Calculated properties

Crystal & Symmetry & System & Method & Remark & Result & experiment \\
\hline
NiAs-type MnSe & - & biaxially strained by +1% in the (0001) plane & DFT (PBE) & - & (0001) out-of-plane strain -0.724 % & - \\
cubic BaF2 & Fm-3m & - & DFT (PBE) & - & crystal density 4.696 g/cm3; ⟨dNN⟩ 2.720 Å; unit-cell edge length a 6.283 Å; avg. NN distance at the Ba site (8 neighbors) 2.720 Å & density 4.83 g/cm³ (293 K), a = 6.2 Å (cF12) \\
TiSSe & - & sheet, +2.4% uniaxial strain in its plane, at right angles to a shortest lattice vector & revPBE & - & E(ε) − E(0) 4.138 meV atom⁻¹; uniaxial membrane stress (negative in compression) 1.519 N/m & - \\
6H-CSi & P6_3mc & P63mc starting geometry & DFT-LDA & - & computed Eg 2.0 eV & band gap 3.0 eV (6H, 298 K) \\
ordered In0.25Ga0.75P0.5As0.5 & Pmm2 & biaxially strained by +1% in the (001) plane & PBE+D3(BJ) & - & computed Eg 0.7 eV & - \\
fcc Ni & - & - & DFT (PBE) & - & atomic volume 11 Å³ per atom & volume 10.94 Å³/atom (293 K, diffraction) \\
TiTaAl6 intermetallic & P4/mmm & - & DFT (PBE) & - & E_form -0.4 eV/atom & - \\
half-Heusler ErNiSb & - & under biaxial strain of -2.25% in the (001) plane, other dimensions fixed & DFT (PBEsol) & doubtful & average DOS within approximately ±0.2 eV of the Fermi level 2.558 states/eV per atom; E(ε) − E(0) 15.79 meV atom⁻¹ & - \\
ScBN2 & I41/amd & at 5 GPa & RPBE & doubtful: the gap is so narrow that the bands may be crossed or inverted & computed Eg 0.0 eV & - \\
TaNbO5 & Pmm2 & +2% biaxial strain in the (100) plane, other dimensions held & DFT (PBE) & - & E(ε) − E(0) 11.25 meV atom⁻¹; mean in-plane normal stress in the tension-positive convention 6.247 GPa & - \\
Ru3Rh & P-6m2 & - & DFT (PBE) & - & elastic constant C13 162.7 GPa; elastic constant C33 582.4 GPa; elastic constant C44 140.7 GPa; isotropic Poisson ratio (VRH) 0.263; longitudinal sound velocity vl (polycrystalline) 6.525 km s⁻¹; polycrystalline shear wave velocity 3.700 km s⁻¹ & - \\
mercury vanadium aluminum selenide (HgVAl4Se8) & F-43m & - & PET-OMat-S (machine-learned potential) & - & Hill shear modulus 24.89 GPa; Young's modulus (Voigt–Reuss–Hill average) 66.16 GPa; elastic constant C11 81.82 GPa; elastic constant C12 55.82 GPa; elastic constant C44 38.39 GPa; isotropic Poisson ratio (VRH) 0.329 & - \\
MgNd intermetallic & P4/mmm & biaxially strained by -1% in the (001) plane & PET-OMat-S (machine-learned potential) & - & atomic volume 29 Å³ per atom & unstrained MgNd (Pm-3m): volume 28.76 Å³/atom (diffraction) \\
rock-salt BaS & - & -1% [110] uniaxial strain & DFT (PBEsol) & without LO-TO splitting & highest Γ-point phonon frequency 151 1/cm & unstrained BaS (Fm-3m): highest zone-centre phonon 150 cm⁻¹ (infrared reflection TO mode) \\
rock-salt NTa & - & - & DFT-LDA & - & E_form -1.3 eV/atom & NTa (phase not stated): formation enthalpy -252.3 kJ/mol (298 K) \\
magnesium zinc oxide (MgZn2O3) & P3m1 & biaxially strained by +0.75% in the (0001) plane & DFT (r2SCAN) & - & E(ε) − E(0) 0.840 meV atom⁻¹; mean in-plane normal stress in the tension-positive convention 1.542 GPa & - \\